Formula  Space group  Case  Method  Remark  Result  experiment
NbScS<sub>3</sub>  R-3  -  WC  doubtful  mean density of states in a window of roughly ±0.2 eV centred on E<sub>F</sub> 0.532 states/eV per atom  -
HfTi<sub>2</sub>SrO<sub>6</sub>  R32  -  DFT (r2SCAN)  -  mean density of states in a window of roughly ±0.2 eV centred on E<sub>F</sub> 0.299 states/eV per atom; electron spin polarization in an energy window around E<sub>F</sub> 83.09 %; maximum atom-resolved spin moment 0.585 μ_B  -
PdPt<sub>3</sub>Si<sub>4</sub>  Pm  -  DFT (PBEsol)  -  mean density of states in a window of roughly ±0.2 eV centred on E<sub>F</sub> 0.233 states/eV per atom  -
beta1-ZnNi  P4/mmm  -  DFT (PBE)  -  mean density of states in a window of roughly ±0.2 eV centred on E<sub>F</sub> 0.322 states/eV per atom; avg. Fermi velocity v<sub>F</sub> 7.044 10⁵ m/s  -
TiAs  Fm-3m  -  SCAN  -  mean density of states in a window of roughly ±0.2 eV centred on E<sub>F</sub> 0.763 states/eV per atom; avg. Fermi velocity v<sub>F</sub> 4.560 10⁵ m/s  -
CsCl-type HfRu  -  -  LAK  -  mean density of states in a window of roughly ±0.2 eV centred on E<sub>F</sub> 0.145 states/eV per atom  -
NbIr  Pmma  -  rev-vdW-DF2  -  mean density of states in a window of roughly ±0.2 eV centred on E<sub>F</sub> 0.968 states/eV per atom; avg. Fermi velocity v<sub>F</sub> 4.245 10⁵ m/s  -
MgAg5P  P4/mmm  -  LAK  -  mean density of states in a window of roughly ±0.2 eV centred on E<sub>F</sub> 0.285 states/eV per atom  -
Bi₂FeAlO₆  P4/mmm, #123  at 6 GPa  PBE+U  -  mean density of states in a window of roughly ±0.2 eV centred on E<sub>F</sub> 0.044 states/eV per atom; electron spin polarization in an energy window around E<sub>F</sub> 40.34 %  -
MoRu  P-3m1  -  PW91  -  mean density of states in a window of roughly ±0.2 eV centred on E<sub>F</sub> 1.049 states/eV per atom  -
Mo  -  -  DFT (PBE)  -  mean density of states in a window of roughly ±0.2 eV centred on E<sub>F</sub> 0.636 states/eV per atom; Hill shear modulus 117.5 GPa; E<sub>Hill</sub> 305.8 GPa; C<sub>11</sub> 454.1 GPa; C<sub>12</sub> 158.5 GPa; C<sub>44</sub> 100.7 GPa  shear modulus = 126.9 GPa (polycrystal, 97.3% dense, ultrasonic interferometry with X-ray diffraction to 12 GPa), Young's modulus = 331 GPa (wire filament), C11 = 465 GPa (body-centered cubic, quoted earlier experiment), C12 = 173 GPa (bcc), C44 = 110 GPa (bcc)
TaSi4CGe4  R3m  -  DFT (PBEsol)  -  mean density of states in a window of roughly ±0.2 eV centred on E<sub>F</sub> 0.401 states/eV per atom  -